hexagonal MoNb3N4 in P-6m2, spin-orbit: if heavy
functional: phonons alone in r²SCAN, at 300 K
phonon-limited resistivity at 300 K: 24.18 μΩ cm
mean free path of electrons at 300 K in r2SCAN, with any correction for spin-orbit coupling: 7.6 nm

tetragonal AlSc4N4 in I4/mmm
functional: PBEsol
density: 4.15 g/cm³
energy above competing phases: 54 meV/atom
states at Fermi level: 0.18 per eV per atom

monoclinic Nb4CaSr2O8Te in P21/m, temperature: 300, mass of: Ca, mass: 137.3
functional: Boltzmann equation in r²SCAN, with Ca's mass set to 137.3
mean lattice thermal conductivity at 300 K by the Boltzmann equation in r2SCAN, with one element's mass changed: 8.96 W/(m K)
lattice thermal conductivity in its best direction at 300 K by the Boltzmann equation in r2SCAN, with one element's mass changed: 12.51 W/(m K)
lattice thermal conductivity in its worst direction at 300 K by the Boltzmann equation in r2SCAN, with one element's mass changed: 1.92 W/(m K)
ratio of the best direction's lattice thermal conductivity to the worst's at 300 K by the Boltzmann equation in r2SCAN, with one element's mass changed: 6.53
mean lattice thermal conductivity with one isotope of each element at 300 K by the Boltzmann equation in r2SCAN, with one element's mass changed: 9.04 W/(m K)
mean width of the phonons, as a share of their frequency, at 300 K by the Boltzmann equation in r2SCAN, with one element's mass changed: 0.87 %

tetragonal La3Si6N11 in P4bm
functional: PBEsol, Reuss's bound at 300 K
Reuss bulk modulus at 300 K by PBEsol: 150.1 GPa

monoclinic Lu2Sc2SiBiTe2 in C2/m
functional: r²SCAN
shear modulus: 42 GPa
Young's modulus: 104 GPa

NaC5AsO in R3m
functional: r²SCAN+rVV10
formation energy: 0.39 eV per atom

rhombohedral Ti2B2N in R-3m, spin-orbit: if heavy
functional: r²SCAN
resistivity at 300 K of a square wire 8 nm wide in r2SCAN, with any correction for spin-orbit coupling: 22.0 μΩ cm

cubic Al3In2Nd3O12 in Ia-3d
functional: HSE06
remark: 4f levels left out
computed band gap: 5.19 eV

orthorhombic IrZnSbSeS in Pca21
functional: r²SCAN+rVV10
density: 8.32 g/cm³
energy above competing phases: 46 meV/atom
cohesive energy: 4.25 eV/atom

B1 lanthanum monotelluride, H interstitial defect
functional: r²SCAN
binding energy of one added H atom: 0.37 eV
volume that one added H atom takes up: 2.8 Å³
change of the cell's net moment with one H atom added: 0.00 μB

(101) tetragonal SnNi2Ti2 surface in P42/mnm, NSP calculation
functional: r²SCAN
work function: 3.95 eV

monoclinic In4O11N2 in C2
functional: r²SCAN+rVV10
volume: 12.8 Å³ per atom

CsHf3Bi4As in P6/mmm, spin-orbit: if heavy
functional: the bands' velocities (r²SCAN, with PBEsol's spin-orbit correction)
plasma energy in r2SCAN, with any correction for spin-orbit coupling: 3.35 eV

(321) cubic CuTi3 surface in Pm-3n
functional: PBEsol
surface energy: 2.30 J/m²

ZnGaAlGeN4 in I-4, temperature: 600, bands: hse06, carriers: holes, doping: 21
functional: AMSET (r²SCAN's bands fitted to HSE06's, with spin-orbit coupling)
Seebeck coefficient with 10²¹ holes per cm³ at 600 K by AMSET: 173 μV/K
peak power factor with holes at 600 K by AMSET: 64.0 μW/(cm K²)
peak power factor with holes at 600 K by AMSET along the best axis: 67.4 μW/(cm K²)
ratio of the best axis's peak power factor with holes at 600 K by AMSET to the worst axis's at that doping: 1.2
peak figure of merit with holes at 600 K for an assumed lattice: 1.55

IrSn2 in Fm-3m
functional: r²SCAN+rVV10
volume: 21.3 Å³ per atom
observed: volume 21.22 Å³/atom (diffraction)

rhombohedral In3TbF6 in R3
functional: r²SCAN
density: 5.02 g/cm³
energy above competing phases: 174 meV/atom

hexagonal PbIn in P63/mmc
functional: r²SCAN
shear modulus: 6 GPa
Young's modulus: 16 GPa

(210) cubic Rh2Ge surface in Fm-3m
functional: r²SCAN
work function: 4.88 eV

orthorhombic trinickel phosphide in Pnma
functional: r²SCAN
volume: 10.8 Å³ per atom
observed: Ni3P (I-4): volume 10.98 Å³/atom (diffraction)

trigonal In2Ag5O6 in P-31m
functional: r²SCAN
volume: 14.2 Å³ per atom

PtSnSe in Pca21
functional: HSE06
computed band gap: 0.69 eV

orthorhombic Ga2InN3 in Imm2
functional: HSE06
computed least direct gap: 1.86 eV
computed band gap with spin-orbit coupling: 1.86 eV

rhombohedral nickel metasilicate in R-3, temperature: 300, mass of: Si, mass: 178.5
functional: Boltzmann equation in r²SCAN+U, with Si's mass set to 178.5
mean width of the phonons, as a share of their frequency, at 300 K by the Boltzmann equation in r2SCAN+U, with one element's mass changed: 1.20 %
share of the lattice thermal conductivity that is tunnelling between modes at 300 K by the Boltzmann equation in r2SCAN+U, with one element's mass changed: 1.00 %
share of the heat-carrying phonons' scattering that is by four-phonon collisions at 300 K by the Boltzmann equation in r2SCAN+U, with one element's mass changed: 3.0 %
free path beyond which half of the heat is carried at 300 K by the Boltzmann equation in r2SCAN+U, with one element's mass changed: 99.9 nm

tetragonal ZnCdSb3As in P41, temperature: 300
functional: r²SCAN
lattice thermal conductivity in its best direction at 300 K by the Boltzmann equation in r2SCAN: 4.00 W/(m K)
mean lattice thermal conductivity with one isotope of each element at 300 K by the Boltzmann equation in r2SCAN: 3.79 W/(m K)
share of the heat-carrying phonons' scattering that is by four-phonon collisions at 300 K by the Boltzmann equation in r2SCAN: 9.4 %
free path beyond which half of the heat is carried at 300 K by the Boltzmann equation in r2SCAN: 193.9 nm
lattice thermal conductivity along a at 300 K by the Boltzmann equation in r2SCAN: 4.00 W/(m K)
lattice thermal conductivity along b at 300 K by the Boltzmann equation in r2SCAN: 4.00 W/(m K)

tetragonal AlGa4Mg2 in I4/mmm
functional: r²SCAN, from the optical spectrum
plasma energy of the free electrons: 5.05 eV

monoclinic In3S2 in C2/m
functional: r²SCAN
bulk modulus: 19 GPa

(11-22) hexagonal TaKS2 surface in P63/mmc
functional: r²SCAN
surface energy: 0.56 J/m²

PaCoC2 in P4/nmm
functional: r²SCAN
net magnetic moment: 0.00 μB per atom

Zn2GaSbO6 in R3, temperature: 300, bands: hse06, carriers: electrons, doping: 19
functional: phonons at Γ and the response to a field (r²SCAN)
static permittivity, as AMSET was given it: 16.1
polar phonon's effective energy: 62 meV

Ba4RuSi in P4/nmm
functional: r²SCAN
net magnetic moment: 0.00 μB per atom

(210) orthorhombic C2ON2 surface in Pbcn
functional: r²SCAN
surface energy: 0.59 J/m²